Computed values

Compound & Symmetry & Case & experiment & Functional & Remark & Minimum direct band gap Eg (G0W0 on r2SCAN) [eV] & ΔEg (direct minus fundamental, G0W0 from r²SCAN) [eV] \\
\hline
BaTiSi3O9 & P-6c2 & - & - & G0W0@r²SCAN & - & 6.19 & 0.03 \\
rhombohedral Sr₃Ge₂O₃Te₃ & R3m, no. 160 & start: r²SCAN & - & G0W0@r²SCAN & - & 2.43 & 0.00 \\
monoclinic GaBr₂O₄(ClO₂) & P2₁/m, no. 11 & - & - & G0W0@r²SCAN & - & 5.21 & 0.11 \\
perovskite HoScO₃ & - & - & HoScO3 (Pnma): band gap 5.95 eV (film, ellipsometry) & G0W0@r²SCAN & 4f levels left out & 7.25 & 0.06 \\
hexagonal KZn(CO₃)F & P6̄c2, no. 188 & - & - & G0W0@r²SCAN & - & 7.77 & 0.00 \\
Ca(SCN)2 & Pm & start: r²SCAN & - & G0W0@r²SCAN & - & 6.14 & 0.29 \\
RbGaSe2 & C2/c & start: r²SCAN & - & G0W0@r²SCAN & - & 4.15 & 0.04 \\
C3HSe & Cmcm & start: r²SCAN & - & G0W0@r²SCAN & - & 3.01 & 0.14 \\
orthorhombic Pb₂GaNbO₆ & Amm2, no. 38 & start: r²SCAN & - & G0W0@r²SCAN & - & 3.70 & 0.00 \\
AgAlS2 & P3m1 & start: r²SCAN & AgAlS2 (chalcopyrite, I-42d): band gap 3.13 eV & G0W0@r²SCAN & - & 3.19 & 0.11 \\
RbGeCl3 & R3m & - & RbGeCl3 (P21/m): optical gap 3.9 eV (powder, UV-visible absorption edge) & G0W0@r²SCAN & - & 2.98 & 0.00 \\
trigonal SrZn₂As₂ & P3̄m1, no. 164 & start: r²SCAN & - & G0W0@r²SCAN & - & 1.33 & 0.00 \\
rhombohedral CdGeP₂S₆ & R3, no. 146 & - & - & G0W0@r²SCAN & - & 3.33 & 0.35 \\
InGaSeS & P-3m1 & - & - & G0W0@r²SCAN & - & 1.85 & 0.00 \\
orthorhombic SrHfO₃ & Pnma, no. 62 & - & SrHfO3 (Pnma): band gap 6.1 eV (film, spectroscopic ellipsometry) & G0W0@r²SCAN & - & 6.56 & 0.04 \\
ScSI & Pmmn & start: r²SCAN & - & G0W0@r²SCAN & - & 3.54 & 0.09 \\
hexagonal NaI & P6₃/mmc, no. 194 & - & NaI (rock salt, Fm-3m): band gap 5.9 eV (mostly low-temperature values) & G0W0@r²SCAN & - & 6.15 & 0.00 \\
cubic KBH₄ & F4̄3m, no. 216 & start: r²SCAN & - & G0W0@r²SCAN & - & 9.82 & 0.00 \\
hexagonal GeS & P6₃mc, no. 186 & - & GeS (Pnma): smallest direct gap 1.6 eV (single crystal, room-temperature absorption) & G0W0@r²SCAN & - & 3.48 & 0.36 \\
LiIn2PS2 & P-4m2 & start: r²SCAN & - & G0W0@r²SCAN & - & 2.30 & 0.00 \\
trigonal Zr₃Rh₂IrBi₃ & P3m1, no. 156 & start: r²SCAN & - & G0W0@r²SCAN & - & 1.27 & 0.00 \\
tetragonal HgGaBSe₄ & I4̄, no. 82 & - & - & G0W0@r²SCAN & - & 2.21 & 0.03 \\
orthorhombic K₂P₃ & Fmmm, no. 69 & - & - & G0W0@r²SCAN & - & 1.94 & 0.00 \\
1T-SnSeS & - & - & - & G0W0@r²SCAN & - & 2.33 & 0.52 \\
defect stannite CdIn₂Te₄ & - & start: r²SCAN & CdIn2Te4 (I-4): smallest direct gap 1.25 eV (293 K, unpolarized, optical absorption) & G0W0@r²SCAN & - & 1.58 & 0.00 \\
triclinic LiTaOF₄ & P1, no. 1 & - & - & G0W0@r²SCAN & - & 7.72 & 0.02 \\
rhombohedral KLaTe₂ & R3̄m, no. 166 & start: r²SCAN & - & G0W0@r²SCAN & - & 3.41 & 0.66 \\
monoclinic Ra₂LaNbO₆ & C2/m, no. 12 & - & - & G0W0@r²SCAN & - & 4.81 & 0.06 \\
orthorhombic KNaNb₂O₆ & Pmc2₁, no. 26 & - & - & G0W0@r²SCAN & - & 3.79 & 0.00 \\
orthorhombic LiCoTiO₄ & Imma, no. 74 & start: r²SCAN & - & G0W0@r²SCAN & - & 2.59 & 0.19 \\
Hg3HfSe2F6 & P-3m1 & - & - & G0W0@r²SCAN & - & 4.58 & 0.41 \\
triclinic In₃AlSe₅S & P1, no. 1 & - & - & G0W0@r²SCAN & - & 2.32 & 0.00 \\